DFT results

r²SCAN+D3(BJ) predicts that HfZrTiS3Se3 (Cm) has a unit-cell parameter a of 18.86 Å, a unit cell dimension b of 3.636 Å, a lattice parameter c of 5.971 Å, a theoretical density of 5.277 g/cm³, a nearest-neighbor distance averaged over all atoms of 2.524 Å and a β (conventional cell) of 90.09 °.

r2SCAN predicts that orthorhombic Cr2B (+3% uniaxial deformation along [100]) has a unit-cell parameter a of 4.315 Å, a unit cell dimension b of 7.237 Å, a lattice parameter c of 14.44 Å, a theoretical density of 6.765 g/cm³, a nearest-neighbor distance averaged over all atoms of 2.156 Å and a shortest bond length from B to its first coordination sphere of 2.107 Å. As measured, Cr2B (Fddd) has a = 4.261, b = 7.402, c = 14.704 Å (powder, X-ray diffraction, on the paper's own axes). As measured, unstrained Cr2B (orthorhombic, Fddd) has a density of 6.58 g/cm³ (theoretical density).

r2SCAN gives V6MnCo (Cmmm) a unit-cell parameter a of 5.806 Å, a unit cell dimension b of 17.41 Å, a lattice parameter c of 5.806 Å, a theoretical density of 7.120 g/cm³, a nearest-neighbor distance averaged over all atoms of 2.504 Å and a shortest bond length from Co to its first coordination sphere of 2.520 Å.

r2SCAN predicts that Ni6SiGe (R-3m) has a unit-cell parameter a of 4.951 Å, a lattice parameter c of 24.24 Å, a theoretical density of 8.766 g/cm³, a nearest-neighbor distance averaged over all atoms of 2.448 Å, a shortest bond length from Ni to its first coordination sphere of 2.440 Å and a first-shell Ni bond distance (max.) of 2.515 Å.

PBEsol gives double perovskite Ba2CdReO6 a unit-cell parameter a of 8.290 Å, a theoretical density of 7.802 g/cm³ and a nearest-neighbor distance averaged over all atoms of 2.148 Å. As measured, it has a = 8.326 Å (300 K, synchrotron X-ray powder diffraction).

HSE06 predicts that wurtzite ZnSe (-2.25% uniaxial deformation along [1-100]) has a unit-cell parameter a of 3.968 Å, a lattice parameter c of 6.629 Å, a theoretical density of 5.220 g/cm³, a nearest-neighbor distance averaged over all atoms of 2.451 Å, a shortest bond length from Zn to its first coordination sphere of 2.451 Å and a first-shell Zn bond distance (max.) of 2.470 Å. In experiments on unstrained ZnSe (P63mc), a = 4.003, c = 6.54 Å (single crystal). In experiments on unstrained ZnSe (wurtzite, P63mc), the density is 5.266 g/cm³.

r2SCAN predicts that Rb4O8ICl3 (Imm2) has a unit-cell parameter a of 6.449 Å, a unit cell dimension b of 15.67 Å, a lattice parameter c of 6.495 Å, a theoretical density of 3.558 g/cm³, a nearest-neighbor distance averaged over all atoms of 1.972 Å and a shortest bond length from O to its first coordination sphere of 1.573 Å.

PBEsol predicts that D019 MoCo3 (-3% uniaxial deformation along [1-100]) has a unit-cell parameter a of 4.941 Å, a lattice parameter c of 4.054 Å, a theoretical density of 10.36 g/cm³, a nearest-neighbor distance averaged over all atoms of 2.420 Å, a shortest bond length from Mo to its first coordination sphere of 2.470 Å and a first-shell Mo bond distance (max.) of 2.548 Å. Experimentally, unstrained MoCo3 (D0_19, P63/mmc) has a = 5.12, c = 4.11 Å.

r2SCAN predicts that La2PdCuO6 (R-3) ((0001) plane strained biaxially by +2%) has a unit-cell parameter a of 5.764 Å, a lattice parameter c of 12.97 Å, a theoretical density of 7.260 g/cm³, a nearest-neighbor distance averaged over all atoms of 2.108 Å, a shortest bond length from Cu to its first coordination sphere of 2.026 Å and a first-shell Cu bond distance (max.) of 2.026 Å.

r2SCAN predicts that Mo2IrPt5 (Amm2) ((001) plane strained biaxially by +2%) has a unit-cell parameter a of 4.677 Å, a unit cell dimension b of 5.610 Å, a lattice parameter c of 9.456 Å, a theoretical density of 18.20 g/cm³, a nearest-neighbor distance averaged over all atoms of 2.701 Å and a shortest bond length from Mo to its first coordination sphere of 2.740 Å.

HSE06 predicts that Cs2Tl3I2Br3 (C2/m) has a unit-cell parameter a of 18.08 Å, a unit cell dimension b of 4.958 Å, a lattice parameter c of 12.82 Å, a theoretical density of 4.898 g/cm³, a nearest-neighbor distance averaged over all atoms of 3.415 Å and a β (conventional cell) of 125.9 °.

r²SCAN+D3(BJ) predicts that S (P-1) (at 1.5 GPa) has a unit-cell parameter a of 5.228 Å, a unit cell dimension b of 9.424 Å, a lattice parameter c of 14.01 Å, a theoretical density of 2.249 g/cm³, a nearest-neighbor distance averaged over all atoms of 2.042 Å and a shortest bond length from S to its first coordination sphere of 2.039 Å. In the lab, S (rhombic α, Fddd) at ambient pressure shows a density of 2.07 g/cm³ (293 K).

PBEsol predicts that Mn2Co4SiGe (P4/mmm) has a unit-cell parameter a of 3.960 Å, a lattice parameter c of 5.621 Å, a theoretical density of 8.408 g/cm³ and a nearest-neighbor distance averaged over all atoms of 2.418 Å.

r²SCAN+rVV10 predicts that Ge2SnCl7F (Cm) has a unit-cell parameter a of 11.12 Å, a unit cell dimension b of 8.731 Å, a lattice parameter c of 6.050 Å, a theoretical density of 3.179 g/cm³, a nearest-neighbor distance averaged over all atoms of 2.292 Å and a β (conventional cell) of 109.1 °.

r²SCAN+D3(BJ) gives HgTcF6 (C2/m) a unit-cell parameter a of 5.515 Å, a theoretical density of 5.962 g/cm³, a nearest-neighbor distance averaged over all atoms of 1.963 Å, a β (conventional cell) of 102.5 °, a shortest bond length from F to its first coordination sphere of 1.855 Å and a first-shell F bond distance (max.) of 1.946 Å.

PBEsol gives CaCoSb2 (P4/nmm) (P = 6 GPa) a unit-cell parameter a of 4.178 Å, a lattice parameter c of 9.356 Å, a theoretical density of 6.964 g/cm³, a nearest-neighbor distance averaged over all atoms of 2.751 Å, a shortest bond length from Sb to its first coordination sphere of 2.480 Å and a first-shell Sb bond distance (max.) of 3.185 Å.